Computed values

crystal	space group	functional	volume [Å³ per atom]	measured
Ba2ZnSi2O7	C2/c	r²SCAN	15	volume 14.81 Å³/atom (293 K, diffraction)
LiCuO	I4/mmm, #139	r²SCAN	11	volume 11.50 Å³/atom (diffraction)
Y₆C₂N	C2/m, #12	r2SCAN+rVV10	22	-
Cu₃VTe₃Se	R3m, #160	r²SCAN	25	-
U(P₂S₆)₂	I4₁/a, #88	r2SCAN+rVV10	24	-
Cu₂CdGeTe₂Se₂	C2, #5	r2SCAN+rVV10	25	-
CuAu-ordered CuAlSe₂	-	r2SCAN+rVV10	21	CuAlSe2 (I-42d): volume 21.54 Å³/atom (diffraction)
GaAl₂N₃	Cm, #8	r²SCAN	11	-
HfZrS₆	Pm, #6	r2SCAN+rVV10	21	-
CsMoO2F3	Imma	r²SCAN	18	volume 17.89 Å³/atom (diffraction)
NaPr₂OsO₆	P2₁/c, #14	r²SCAN	13	volume 13.06 Å³/atom (294 K, diffraction)
Ti(PO₄)F	C2/c, #15	r²SCAN	12	-
YAgSe2	P212121	r²SCAN	25	-
K2NaGaAs2	Ibam	r2SCAN+rVV10	27	volume 27.31 Å³/atom (diffraction)
Ba₃Ga₂N₄	Pnna, #52	r²SCAN	18	volume 18.23 Å³/atom (diffraction)
Na₂Ba₂UO₂S₄	P-1, #2	r²SCAN	23	volume 22.92 Å³/atom (100 K, diffraction)
Ni3Mo2O8(SeO3)	P-1	r2SCAN+U	12	volume 11.78 Å³/atom (293 K, diffraction)
BaAlSiH	P3m1, #156	r²SCAN	21	-
BaSrZn₂O₂Te₂	P3m1, #156	r²SCAN	25	-
Mg(IO₃)₂	P2₁, #4	r²SCAN	15	-
Ba3AgPdO6	R-3c	r²SCAN	16	-
Ba₃FeUS₆	R-3c, #167	r2SCAN+rVV10	26	-
Na₃GdBr₆	P2₁/c, #14	r2SCAN+rVV10	29	-
CdBeTe₂	I-42d, #122	r2SCAN+rVV10	28	-
pyrite-type ZnSe2	Pa-3	r²SCAN	21	-
Ba₂Sr₂As₂O	I4/mmm, #139	r2SCAN+rVV10	29	-
Sr₂MnAs₂	Ibam, #72	r2SCAN+rVV10	27	-
AuAlSe2	P42/m	r2SCAN+rVV10	27	-
Sr₄ZrN₄	P-1, #2	r²SCAN	20	-
Fe3BO6	Pnma	r2SCAN+U	10	volume 9.60 Å³/atom (diffraction)
Ca₃Bi₂Te₆	R-3m, #166	r2SCAN+rVV10	33	-
BaZn	Pm-3m, #221	r²SCAN	34	-